DFT results

Calculations on PbBiFeTiO6 (space group Imm2, #44) (+3% isotropic strain within the (001) plane) with DFT-r2SCAN yield a largest spin moment on one atom of 4.035 μB, an energy relative to the unstrained cell of 11.48 meV/atom and a mean in-plane stress, positive in tension of 4.538 GPa.

Calculations on TaMoCSi (space group R3m) with DFT (LDA) yield a density of states within about 0.2 eV of the Fermi level of 0.814 states/eV per atom and a mean Fermi velocity of 3.722 10⁵ m/s.

With DFT-PBEsol, we obtain for Hf5MoC4 (space group P-3m1) (at 4 GPa) a change in volume of -2.398 %.

Calculations on a 2D form of Ca2FeO3Cl (in-plane εxx = εyy = +1%) with PW91 yield a work function of 4.69 eV.

With DFT-PBEsol, we obtain for La2ScAlO6 (space group P21/c) a formation energy of -3.49 eV/atom.

Calculations on La2Mn2O3Se2 (space group I4/mmm, #139) (uniaxial [100] strain of -3%, laterally clamped) with DFT (LDA) yield a net magnetic moment of 0.00 μB/atom.

With PET-MAD-S 1.6 (machine-learned potential), we obtain for CuAgCl2 (space group P4/mmm, #123) (remark: without LO-TO splitting) a highest zone-center phonon frequency of 230 cm-1.

With DFT-PBE, we obtain for Lu2CoRu5B4 (space group Cmmm, #65) a density of states within about 0.4 eV of the Fermi level of 0.638 states/eV per atom.

With DFT-PBEsol, we obtain for SnMgGe2N4 (space group Cm) (remark: doubtful) a formation energy of -0.21 eV/atom.

Calculations on lithium bismuthate (space group R-3c, #167) with DFT-PBEsol yield a calculated smallest direct gap of 0.824 eV. When LiBiO3 (Pccn) is measured, the optical gap is 1.8 eV (diffuse reflectance).

With DFT (LDA), we obtain for Ni3Fe4 (space group C2/m, #12) a net magnetic moment of 1.55 μB/atom.

Calculations on rock-salt tin monosulfide with DFT (LDA) yield a formation energy of -0.53 eV/atom. When SnS (Pnma) is measured, the formation enthalpy is -105 kJ/mol, or -0.544 eV/atom.

Calculations on TiWCN (space group P3m1, #156) with DFT-PBEsol yield a lattice constant a of 2.889 Å, a lattice constant c of 5.560 Å, a density of 10.65 g/cm³, a mean distance to the nearest neighbour of 2.159 Å, a shortest distance from C to its first shell of neighbours of 2.142 Å and a longest distance from C to its first shell of neighbours of 2.192 Å.

With rSCAN, we obtain for GaIn2BN4 (space group Cm, #8) (6 GPa) a hole mass (harmonic mean over directions) of 0.300 m_e.

With SCAN, we obtain for ordered InAl0.5Ga0.5O3 (space group R3, #146) a calculated band gap of 2.38 eV.

With DFT-PBEsol, we obtain for CuAu-ordered CuInS2 (space group P-4m2) (-2% uniaxial strain along [100]) a volume of 20.6 Å³/atom. When unstrained CuInS2 (I-42d) is measured, the volume is 21.22 Å³/atom (diffraction).

With DFT-PBEsol, we obtain for Ge5Si3 (space group P3m1) (+2.4% uniaxial strain along [1-100]) (remark: without LO-TO splitting) a highest zone-center phonon frequency of 464 cm-1.

Calculations on In3P2As (space group P3m1, #156) (-0.5% isotropic strain within the (0001) plane) with DFT-HSE06 yield a calculated smallest direct gap of 0.990 eV.

Calculations on ordered InP0.5As0.5 (space group P-4m2, #115) (1 GPa) with DFT (LDA) (remark: without LO-TO splitting) yield a highest zone-center phonon frequency of 313 cm-1.

Calculations on ordered In0.5Ga0.5P (space group P3m1, #156) (-1.5% isotropic strain within the (10-10) plane) with DFT-PBE yield a hole mass (harmonic mean over directions) of 0.176 m_e, an energy relative to the unstrained cell of 4.813 meV/atom and a mean in-plane stress, positive in tension of -2.144 GPa.

Calculations on InGa3Te2Se2 (space group P3m1) (-0.8% biaxial strain in the (0001) plane) with PBE+D4 yield a calculated band gap of 0.46 eV.

With DFT-PBEsol, we obtain for CrMnNi2As2 (space group P-62m) a volume of 12.8 Å³/atom.

With DFT-PBE, we obtain for a 2D form of In5GaTe2Se4 a mean electron effective mass of 0.17 m_e.

With HSE06@PBE, we obtain for ZrSi2O6 (space group C2, #5) (+2% uniaxial strain parallel to [100]) a calculated band gap of 6.82 eV.